Computed values

[r²SCAN] tetragonal Ba2PtH2O2 [I4/mmm, No. 139]: volume = 15 Å³/atom
[r²SCAN] cubic Ba2RhH6 [Fm-3m, No. 225]: volume = 14 Å³/atom
[r2SCAN+rVV10] tetragonal ReAlSi [I4mm, No. 107]: volume = 13 Å³/atom
[r²SCAN] trigonal Rb4WRe2O12 [P-3m1, No. 164]: volume = 20 Å³/atom
[r²SCAN] tetragonal YbBeF4 [I41/a, No. 88]: volume = 11 Å³/atom
[r2SCAN+rVV10] rhombohedral Ca2Cd2P2Te [R-3m, No. 166]: volume = 25 Å³/atom
[r²SCAN] stibnite (Sb2S3) [Pnma]: volume = 26 Å³/atom; vs measured: volume 24.25 Å³/atom (diffraction)
[r2SCAN+rVV10] ZnAsSe3 [R-3]: volume = 24 Å³/atom